Simulation summary

N-niobia / hybrid DFT (HSE06) / calculated VBM–CBM gap 2.91 eV [measured: Nb2O5 (phase not stated): band gap 3.4 eV (approximate)]
ordered Cd$_{0.75}$Zn$_{0.25}$O [#166] / hybrid DFT (HSE06) / calculated VBM–CBM gap 1.18 eV [measured: Cd0.75Zn0.25O (alloy, Fm-3m): optical gap 2.8 eV]
Al$_2$As$_3$GaGeSi [#160] / DFT (r2SCAN) / calculated VBM–CBM gap 1.32 eV
NaS$_2$Sc [#166] / DD-r2SCANH / calculated VBM–CBM gap 3.21 eV
GaITe [#62] / hybrid DFT (HSE06) / calculated VBM–CBM gap 2.33 eV
Ca3MgCdSb2Te2 [R3m] / G0W0 with spin-orbit coupling / calculated VBM–CBM gap 1.82 eV
RuSeTe [#198], start: r²SCAN / GW (G₀W₀@r2SCAN) / calculated VBM–CBM gap 0.54 eV
Li$_3$MgNbO$_5$ [#2] / DFT (r2SCAN) / calculated VBM–CBM gap 4.36 eV
B$_3$C$_{26}$N$_3$ [#160] / hybrid DFT (HSE06) / calculated VBM–CBM gap 0.59 eV
AlSiCN [P3m1] / GW (G₀W₀@r2SCAN) / calculated VBM–CBM gap 4.92 eV
ScTaO$_4$ (scandium orthotantalate) [#113] / hybrid DFT (HSE06) / calculated VBM–CBM gap 4.80 eV
GdLaO$_6$U [#44] / hybrid DFT (HSE06) / calculated VBM–CBM gap 3.24 eV
Rb3NdSb2O6 [P-3m1] / hybrid DFT (HSE06) (remark: 4f levels left out) / calculated VBM–CBM gap 3.91 eV
La$_7$MoO$_{32}$SnTa$_7$ [#1] / r2SCANh / calculated VBM–CBM gap 1.88 eV
Ba$_3$In$_2$N$_4$ [#15] / hybrid DFT (HSE06) / calculated VBM–CBM gap 2.04 eV
MoO$_9$TiV$_4$ [#2] / hybrid DFT (HSE06) / calculated VBM–CBM gap 1.56 eV